{"compound": "Tc2LaKO6", "space_group": "R32", "method": "r2SCAN meta-GGA", "magnetization M [Bohr magnetons per atom]": 0.00}
{"compound": "Mn2Mg2AsBr5", "space_group": "P-3m1", "method": "r2SCAN+U+rVV10", "volume [Å3/atom]": 25.2}
{"compound": "AuRbO2", "space_group": "Cmcm", "method": "r2SCANh", "E_f [eV atom⁻¹]": -0.85}
{"compound": "K5RbO2Cl2", "space_group": "Amm2", "method": "r2SCAN+rVV10", "mass per unit volume [g/cm³]": 2.38, "E_compound − E_competing phases [meV/atom]": 38, "cohesive energy (E_coh) [eV atom⁻¹]": 2.98}
{"compound": "LuTlSe2", "space_group": "P63/mmc", "method": "r2SCAN+rVV10", "magnetization M [Bohr magnetons per atom]": 0.00}
{"compound": "Mn2YCaO6", "space_group": "Pmc21", "method": "r2SCAN+U", "calculated band-gap energy [eV]": 0.00}
{"compound": "LiPO3", "space_group": "C2/c", "method": "G0W0 with the Bethe-Salpeter equation (from r2SCAN)", "lowest G₀W₀-BSE excitation energy at Q = 0 [eV]": 8.91, "calculated E_b of the optical-gap exciton [eV]": 1.18}
{"compound": "K3Cu8Te2S4", "space_group": "C2/m", "method": "r2SCAN meta-GGA", "E_f [eV atom⁻¹]": -0.57}
{"compound": "BaLu2F8", "space_group": "C2/m", "method": "GGA-PBE", "mass per unit volume [g/cm³]": 6.87, "E_compound − E_competing phases [meV/atom]": -6, "cohesive energy (E_coh) [eV atom⁻¹]": 5.78}
{"compound": "SmNaSe2", "space_group": "R-3m", "method": "GGA-PBE", "remark": "4f levels left out", "calculated minimum direct band gap [eV]": 2.57}
{"compound": "ReScSi", "space_group": "P-62m", "system": "(10-10)-oriented surface", "method": "r2SCAN meta-GGA", "work function [eV]": 3.66}
{"compound": "VBr4", "space_group": "Cmc21", "method": "r2SCAN+U+rVV10", "remark": "the magnetic order is undecided", "magnetization M [Bohr magnetons per atom]": 0.20}
{"compound": "RuAs", "space_group": "Pnma", "method": "r2SCAN+rVV10", "mass per unit volume [g/cm³]": 9.69, "E_compound − E_competing phases [meV/atom]": 30, "cohesive energy (E_coh) [eV atom⁻¹]": 5.20, "DOS at the Fermi level [per eV per atom]": 0.17}
{"compound": "CeLiRb2F6", "space_group": "Fm-3m", "method": "r2SCAN+U", "mass per unit volume [g/cm³]": 4.33, "E_compound − E_competing phases [meV/atom]": 63}
{"compound": "defect chalcopyrite In2ZnTe4", "method": "HSEsol", "calculated minimum direct band gap [eV]": 1.71, "calculated E_gap with SO coupling [eV]": 1.39, "mass per unit volume [g/cm³]": 5.82, "E_compound − E_competing phases [meV/atom]": -17, "expt.": "smallest direct gap = 1.87 eV (reflectivity), band gap = 1.4 eV (roughly, a direct gap, at an unstated temperature, by optical absorption), density = 5.83 g/cm³ (defect chalcopyrite)"}
{"compound": "NbCu2KS4", "space_group": "P2", "method": "r2SCAN meta-GGA", "E_f [eV atom⁻¹]": -0.99}
{"compound": "CrScB4", "space_group": "Cmmm", "method": "GGA-PBE", "mass per unit volume [g/cm³]": 4.33, "cohesive energy (E_coh) [eV atom⁻¹]": 6.24, "DOS at the Fermi level [per eV per atom]": 0.07}
{"compound": "Rh2K9O9", "space_group": "P1", "method": "r2SCAN meta-GGA", "mass per unit volume [g/cm³]": 3.10, "cohesive energy (E_coh) [eV atom⁻¹]": 3.47}
{"compound": "Fe3F8", "space_group": "P-1", "method": "r2SCAN+U", "E_f [eV atom⁻¹]": -2.56}
{"compound": "ThPt2Ge2", "space_group": "P21/c", "system": "no spin", "method": "r2SCAN meta-GGA", "E_f [eV atom⁻¹]": -1.00}
{"compound": "Ti5Sb2S3", "space_group": "R-3m", "method": "GGA-PBE", "magnetization M [Bohr magnetons per atom]": 0.00}
{"compound": "Ag2CdSe2", "space_group": "P-3m1", "method": "r2SCAN+rVV10", "E_f [eV atom⁻¹]": -0.31}
{"compound": "VCuBaS4", "space_group": "Ama2", "method": "GGA-PBE", "E_f [eV atom⁻¹]": -1.16}
{"compound": "Cs3NiO6", "space_group": "P-1", "method": "the learned potential PET-OMATPES, at its own relaxed structure and not DFT's", "volume after relaxation with a machine learning potential [Å3/atom]": 22.25, "formation energy ΔE_f with structures relaxed and evaluated by a machine-learned interatomic potential [eV atom⁻¹]": -1.074, "MLIP energy above competing phases (MLIP-relaxed structures) [meV/atom]": 19}